Calculations on cubic CrSb in F-43m (10 GPa) with DFT (PBEsol) yield a density of 6.000 g cm⁻³, an average nearest-neighbor distance of 2.500 Å and a shortest Cr–X distance (X any atom) of 2.500 Å. Measurements on CrSb (P63/mmc) at ambient pressure find a density of 7.11 g/cm³. Calculations on monoclinic Mg2STe in Cm with DFT (PBE) yield a density of 3.066 g cm⁻³, an average nearest-neighbor distance of 2.563 Å, a lattice constant a of 15.81 Å, a unit-cell parameter b of 4.337 Å, a lattice parameter c of 7.457 Å and a lattice angle β of the conventional cell of 118.1 °. Calculations on KCuH2O2 in C2 (at 2.5 GPa) with PBE+D3(BJ) yield an average electron effective mass of 0.81 m_0. With HSE06 hybrid DFT, we obtain for monoclinic ScGa2PO7 in Cm (uniaxially strained by +1.5% along [010]) a calculated band gap E_g of 6.07 eV. Calculations on SrCaPBr in P4/mmm with WC yield a modulus of rigidity (Hill average) of 28.40 GPa, an E_VRH of 69.76 GPa, a C11 of 69.13 GPa, a C12 of 32.70 GPa, a C13 of 10.64 GPa and a C33 of 147.7 GPa. With DFT (PBE), we obtain for orthorhombic Ag2S in Cmcm (initial structure: P21/c) (remark: doubtful: it includes the strain energy of another functional's geometry) an E − E(Cmcm) of 0.30 meV/atom. Calculations on orthorhombic SnSiO4 in Fmmm with HSE06@PBE yield a calculated lowest direct band-gap energy E_dir of 4.028 eV. With SCAN, we obtain for tetragonal TlGaSeTe in P4mm (remark: doubtful: it includes the strain energy of another functional's geometry) a formation energy from the elements of -0.06 eV per atom. With DFT-LDA, we obtain for monoclinic ZrSnHf2Si2O12 in C2 (uniaxially strained by -2% along [010]) a lattice constant a of 11.33 Å, a unit-cell parameter b of 12.38 Å, a lattice parameter c of 5.972 Å, a density of 3.786 g cm⁻³, an average nearest-neighbor distance of 1.752 Å and a smallest first-neighbour distance of tin of 1.915 Å. With PBE+D3(BJ), we obtain for orthorhombic Al2AsSb in Pmn2_1 (uniaxially strained by -1.5% along [010]) a calculated lowest direct band-gap energy E_dir of 0.963 eV. With DFT (PBEsol), we obtain for monoclinic Ga7AlP3As5 in Pm ((001) in-plane biaxial strain of +2%) a maximum first-shell bond length around aluminum of 2.471 Å and an ε_zz (z normal to the (001) plane) of -0.904 %. With DFT (PBEsol), we obtain for tetragonal IrAgCuAl9 in P4mm ((001) in-plane biaxial strain of +2.25%) an ε_zz (z normal to the (001) plane) of -1.959 %. Calculations on tetragonal SrMnO3 in I4/mcm with DFT (PBEsol) yield a max. atomic spin moment m_s of 2.461 Bohr magnetons. In the lab, SrMnO3 (cubic, Pm-3m) shows an ordered moment of 2.6 μB (for Mn, 77 K). With HSE06@PBE, we obtain for tetragonal Na3AsS4 in P-42_1c ((100) in-plane biaxial strain of +2.4%) a calculated band gap E_g of 2.58 eV. With DFT (PBE), we obtain for orthorhombic YNiGe3 in Cmmm a formation energy from the elements of -0.58 eV per atom. Calculations on orthorhombic Sr2PdO3 in Immm ((100) in-plane biaxial strain of -0.75%) with DFT (PBE) yield a lattice constant a of 3.603 Å, a unit-cell parameter b of 4.003 Å, a lattice parameter c of 12.79 Å, a density of 5.935 g cm⁻³, an average nearest-neighbor distance of 2.172 Å and a smallest first-neighbour distance of oxygen of 2.001 Å. When Sr2PdO3 (Immm) is measured, a = 3.531 Å (295 K, powder X-ray diffraction, on the paper's own axes). When unstrained Sr2PdO3 (Immm) is measured, the density is 6.06 g/cm³ (X-ray density, X-ray powder diffraction). Calculations on KScMg2F8 in Cm with WC yield a mean atomic volume of 13.1 Å³/atom. Calculations on monoclinic In4Al2P5Sb in Pm with DFT (PBEsol) yield a mean atomic volume of 24.9 Å³/atom. With DFT (PBEsol), we obtain for trigonal NaLiS2 in P3m1 ((0001) in-plane biaxial strain of +1%) (remark: doubtful: the differences between the cells may be largely numerical noise or rounding) an average electron effective mass of 0.54 m_0. Calculations on tetragonal Au2HgSiTe4 in I-42m with WC (remark: without LO-TO splitting) yield a maximum zone-center phonon frequency (no LO-TO splitting) of 327 cm-1. With HSE06@PBE, we obtain for trigonal InGaP2 in P3m1 (uniaxially strained by +1% along [0001]) a calculated band gap E_g of 1.42 eV. Experimentally, unstrained InGaP2 (alloy, F-43m) has a band gap of 1.9 eV (295 K). Calculations on monoclinic Li5HfP3 in C2/c with PBE0@PBE yield a calculated lowest direct band-gap energy E_dir of 2.560 eV. With PBE0, we obtain for rock-salt PbSe in Fm-3m a calculated band gap E_g of 1.35 eV. When it is measured, the band gap is 0.28 eV (cubic). With DFT (PBEsol), we obtain for CuPt-ordered In2PAs in R3m ((0001) in-plane biaxial strain of +2%) a lattice constant a of 4.308 Å, a lattice parameter c of 20.44 Å, a density of 5.088 g cm⁻³, an average nearest-neighbor distance of 2.583 Å, a smallest first-neighbour distance of indium of 2.550 Å and a maximum first-shell bond length around indium of 2.634 Å. Calculations on MgLaLuO4 in I4mm with r2SCAN meta-GGA yield a harmonic mean of the directional hole effective masses of 2.239 m_0. Calculations on orthorhombic Mg6LaPt in Amm2 (1.5 GPa) with DFT (PBE) (remark: doubtful) yield a density of states at the Fermi level of 0.642 states/eV per atom. Calculations on a two-dimensional (2D) nanosheet of V2O5 (uniaxial Δa/a_0 = +2.4%, with a the shortest lattice vector) with DFT (PBE) yield a strain energy per atom of 3.048 meV/atom and an in-plane uniaxial stress (+ tensile, − compressive) of 1.462 N/m. With LAK, we obtain for hexagonal Ru2Al3 in P6_3/mmc a calculated band gap E_g of 0.00 eV. With DFT-LDA, we obtain for marcasite-type OsP2 in Pnnm (-2% uniaxial strain along [100]) a mean atomic volume of 14.4 Å³/atom. As measured, unstrained OsP2 (Pnnm) has a volume of 14.64 Å³/atom (diffraction). Calculations on cubic perovskite BaZrO3 (3 GPa) with DFT (PBE) (remark: without LO-TO splitting) yield a maximum zone-center phonon frequency (no LO-TO splitting) of 493 cm-1. Experiment gives BaZrO3 (cubic perovskite, Pm-3m) at ambient pressure a highest zone-centre phonon of 516 cm⁻¹ (single crystal, infrared reflectivity with Kramers-Kronig analysis). Calculations on rhombohedral BiNiO3 in R3c ((0001) in-plane biaxial strain of +1.6%) with MACE-MPA-0 (machine-learned potential) (remark: doubtful: it relaxed to a cell whose proportions differ from the given one's by over 8%) yield a strain energy per atom of 5.310 meV/atom and a mean in-plane stress σ_∥ (positive = tensile) of 4.197 GPa. Calculations on tetragonal HfZrNbN3 in I4mm with r2SCAN meta-GGA yield a lattice constant a of 3.179 Å, a lattice parameter c of 13.63 Å, a density of 9.752 g cm⁻³, an average nearest-neighbor distance of 2.203 Å, a smallest first-neighbour distance of niobium of 2.254 Å and a maximum first-shell bond length around niobium of 2.349 Å.